1. orthorhombic cesium lead tribromide: GGA-PBEsol lattice constant a 8.388 Å, b lattice parameter 11.628 Å, length of lattice vector c 7.991 Å [observed: a = 8.255, b = 11.759, c = 8.207 Å (diffraction, on the paper's own axes)]
2. Tl2Cd2(SO4)3 (thallium cadmium sulfate) (space group P213, cubic): r2SCAN+D4 lattice constant a 10.303 Å [observed: a = 10.374 Å (diffraction)]
3. Ba2GdInSe5 (space group Cmc21), on the r2SCAN+rVV10 structure: HSE06 hybrid DFT calculated min. direct gap 2.01 eV [observed: band gap 2.24 eV (diffuse reflectance)]
4. Ba2SmInSe5 (space group Cmc21), on the r2SCAN+rVV10 structure: PBE0 (remark: 4f levels left out) calculated min. direct gap 2.62 eV
5. ferroelectric LiTaO3 (space group R3c), on the r2SCAN structure: LAK calculated band gap 4.60 eV [observed: band gap 4.64 eV (optical absorption edge)]
6. rutile stannic oxide (space group P42/mnm, tetragonal): HSEsol lattice constant a 4.719 Å, length of lattice vector c 3.172 Å [observed: a = 4.73, c = 3.18 Å (cassiterite)]
7. RbCuZrS3 (space group Cmcm, orthorhombic), r²SCAN-relaxed geometry: HISS calculated band gap 1.87 eV [observed: band gap 1.44 eV (diffuse reflectance)]
8. SmAlO3 (samarium orthoaluminate) (space group Pnma, orthorhombic): BLYP G_iso 104 GPa, tensile modulus (isotropic) 259 GPa, isotropic Poisson ratio ν 0.247, c11 252 GPa, c12 109 GPa, c13 95.5 GPa [observed: shear modulus 123 GPa (perovskite, isotropic aggregate)]
9. KInS2 (space group C2/c, monoclinic), geometry optimized at the r²SCAN+rVV10 level: PBE0 calculated min. direct gap 3.93 eV
10. GdPdBi (space group F-43m): GGA-PBEsol c33 141 GPa, c44 39.6 GPa, c66 39.6 GPa
11. α-strontium orthophosphate: optB88-vdW G_iso 48.6 GPa, tensile modulus (isotropic) 125 GPa, isotropic Poisson ratio ν 0.282, c11 156 GPa, c12 63.8 GPa, c13 55.2 GPa
12. Ba9SrTi10O30 (space group P4): revPBE optical permittivity ε_opt 5.53
13. HfRh (space group Pm-3m, cubic): B3LYP net magnetic moment μ 0.18 Bohr magnetons per atom
14. cubic gallium(III) phosphide, r²SCAN-relaxed geometry: an optimally tuned hybrid with spin-orbit coupling calculated min. direct gap 2.79 eV [observed: smallest direct gap 2.78 eV (298 K, at zone centre)]
15. NaMgF3 (space group Pnma): PBE+D3 E_f -3.28 eV atom⁻¹ [observed: formation enthalpy -1716 kJ/mol, or -3.557 eV/atom (298 K)]
16. YAB (YAl3(BO3)4) (space group R32): SCAN bulk modulus K 209 GPa